crystal	symmetry	system	theory	calculated E_gap [eV]	lab value
lithium palladium selenide Li2PdSe2	Immm	-	r²SCAN0	2.09	-
alpha-quartz silica	P3_221	under uniaxial strain of +2.25% in the [0001] direction	GW (G0W0 from PBEsol)	8.81	unstrained SiO2 (quartz, P3121): band gap = 9.0 eV (approximate)
rocksalt magnesium telluride	-	+0.5% isotropic strain within the (001) plane	DFT-PBEsol	0.39	unstrained MgTe (phase not stated): band gap = 3.5 eV (approximate)
zirconium diselenide	Fm-3m	-	rev-vdW-DF2	0.00	ZrSe2 (P-3m1): band gap = 1.18 eV